SrGa₂Ge₂O₈ [C2/c] (compare: structure) was studied in RPBE against the same structure relaxed again, where its energy in RPBE above the lower structure in its try's report equals 18 meV per atom.
In experiments on KNaSiF6 (Pnma), the volume is 13.94 Å³/atom (diffraction). Within r2SCAN, KNaSiF₆ [Pnma] is found to have a volume of 13 Å³/atom.
FeCo₆Si₃(3 1 1̄) surface [P2₁/m] was studied in RPBE (remark: relaxed again to an a axis 7% longer than its try's), where its adsorption energy of O by RPBE equals -0.46 eV.
Within r2SCAN, ScTaN₂ [P6₃/mmc] is found to have a net moment of 0.0 μB/atom.